DFT results

CaMg2Ti2O7 [Imm2], Na substituting for Ca, 1 in 4 / PBEsol / theoretical widest band gap in the vicinity of the Fermi level: 2.361 eV / theoretical energy gap between occupied and unoccupied states: 0.000 eV
Au2GeO3 [No. 9] / HSE06 / optical transition energy (median): 7.088 eV
AlNiYb [No. 189], (10-10) surface plane, d_slab = 5.7 Å / HSEsol (remark: doubtful) / N(E) within ~0.2 eV of EF: 0.374 states/eV per atom
AlAuS2 [No. 166], neutral V_Au defect, 64-atom supercell, referenced to the pure elements / PBEsol / defect formation enthalpy ΔHf: 0.96 eV
AlPd4YMg2 [No. 166], (11-20) surface plane, d_slab = 9.0 Å / r²SCAN / work function: 3.89 eV
K5HBr4 [No. 139] / PET-OMat-S+D3(BJ) (machine-learned potential) / Voigt–Reuss–Hill shear modulus: 8.34 GPa / VRH Young's modulus: 20.95 GPa / elastic stiffness coefficient c11: 25.35 GPa / elastic stiffness coefficient c12: 15.62 GPa / elastic stiffness coefficient c13: 3.22 GPa / elastic stiffness coefficient c33: 34.40 GPa
CaBe2Ge2-type Pd2SrSb2, (100) surface plane, d_slab = 11.6 Å / HSEsol / theoretical Eg: 0.00 eV [lab value: bulk Pd2SrSb2 (CaBe2Ge2 type, P4/nmm): band gap 0 eV (a metal, no gap)]
Co8Rh [No. 139], (100) surface plane, d_slab = 7.5 Å / PBEsol / net spin moment: 1.62 μB/atom
Cu2Ni3Co2 [No. 8] / BLYP / net spin moment: 0.66 μB/atom
MoNb2Zr [No. 123], (110) surface plane, d_slab = 9.1 Å / r²SCAN / work function: 4.27 eV
AuPtTi, (001) film, slab thickness of about 8 Å, surface indexed in the ordered cell / r²SCAN / N(E) within ~0.2 eV of EF: 0.870 states/eV per atom
Mg2Cd2S2TeSe [Pm] / r²SCAN / orientationally averaged effective hole mass (harmonic average): 0.525 m_0 / Voigt–Reuss–Hill shear modulus: 16.26 GPa / VRH Young's modulus: 44.15 GPa / mixing enthalpy with respect to Pmc21 MgCdSSe and Pmc21 MgCdSTe: 8.829 meV atom⁻¹ / isotropic Poisson ratio (VRH): 0.357 / longitudinal wave speed cL in a polycrystal: 4.204 km s⁻¹
LaMgNO [No. 29], (100) surface plane, d_slab = 11.4 Å / r2SCAN+D3(BJ)-ATM / IP: 3.59 eV
orthorhombic CoSe2 [Pnnm], Mg substituting for Co, 1 in 8 / PBEsol / substitution energy E_sub: -0.26 eV
WTiSn2S8 [C2/m], neutral S vacancy (next to 2 Sn and 1 Ti), 24-atom cell / r2SCAN+SOC / N(E) within ~0.4 eV of EF: 0.321 states/eV per atom
Mo8Ta3 [No. 12], W_Ta defect (site 2 of 2), 1/9 substitution / PBEsol / substitution energy E_sub: 0.41 eV
AlB2P2As [No. 119] / r²SCAN / lattice constant a: 3.453 angstrom / c-axis lattice parameter: 15.22 angstrom / ρ: 3.394 g/cm³ / mean nearest-neighbour distance: 2.091 angstrom / shortest nearest-neighbor distance: 2.035 angstrom
AlIn4ScN6 [No. 5], neutral Al_In defect (site 4 of 4), 36-atom supercell, referenced to the pure elements / r²SCAN / defect formation enthalpy ΔHf: -2.70 eV
GaFeU [No. 189] / r²SCAN (remark: doubtful) / N(E) within ~0.4 eV of EF: 1.198 states/eV per atom / spin polarization around the Fermi energy: 54.85 % / highest spin moment of any atom: 2.362 μB
W2Mo4AlGa [Pmmm] / PBEsol / longitudinal wave speed cL in a polycrystal: 6.071 km s⁻¹ / S-wave velocity of the polycrystalline material: 3.389 km s⁻¹ / elastic Debye temperature θD: 456.0 K
C40 TaSi2 [No. 181] / PET-OMat-S (machine-learned potential) / Voigt–Reuss–Hill shear modulus: 128.6 GPa / VRH Young's modulus: 311.6 GPa / elastic stiffness coefficient c11: 337.2 GPa / elastic stiffness coefficient c12: 69.33 GPa / elastic stiffness coefficient c13: 102.8 GPa / elastic stiffness coefficient c33: 411.1 GPa [lab value: shear modulus 151 GPa (295 K, resonant ultrasound spectroscopy), Young's modulus 357 GPa, C11 375.3 GPa (resonant ultrasound spectroscopy), C12 78.4 GPa (resonant ultrasound spectroscopy), C13 90.1 GPa (resonant ultrasound spectroscopy), C33 467.7 GPa (resonant ultrasound spectroscopy)]
TiSTe [P2/m], sheet, 4 layers / LDA / N(E) within ~0.2 eV of EF: 0.350 states/eV per atom
ordered InTe0.5Se0.5 [No. 187], Ga_In defect (next to 1 In and 3 Te), 1/16 substitution / N12 / theoretical energy gap between occupied and unoccupied states: 0.038 eV
Sc4Ge2Sb [No. 122], Al_Ge defect, 1/8 substitution / HSE03 / N(E) within ~0.4 eV of EF: 0.649 states/eV per atom
CoFCl [No. 11], sheet, 2 ML / LDA / theoretical Eg: 0.00 eV
ordered CdSe0.5Te0.5 [No. 25], S_Se defect (site 2 of 3), 1/6 substitution / CAM-B3LYP / theoretical widest band gap in the vicinity of the Fermi level: 3.668 eV / theoretical energy gap between occupied and unoccupied states: 3.668 eV
Si2Sb2Te3S3 [No. 1] / SevenNet-l3i5+D3(BJ) (machine-learned potential) / E_form: -0.29 eV/atom
W5Ta4 [No. 139] / r²SCAN / lattice constant a: 9.676 angstrom / c-axis lattice parameter: 3.210 angstrom / ρ: 18.16 g/cm³ / mean nearest-neighbour distance: 2.758 angstrom / shortest nearest-neighbor distance: 2.755 angstrom
Ir2Ti2Mg, (101) film, approximately 11 Å thick, indexed in the ordered unit cell, with Rh on the outermost Ir sites / optPBE-vdW / work function: 3.91 eV
Ir3Rh2 [I4/mmm], (110) surface, 7.6 Å film / r2SCAN+SOC / N(E) within ~0.2 eV of EF: 1.494 states/eV per atom
PtMgAs [No. 216] / PBEsol / E_form: -0.59 eV/atom
Zr2La2O5Te2 [No. 139], (101) surface plane, d_slab = 8.1 Å / HISS / theoretical Eg^dir: 1.904 eV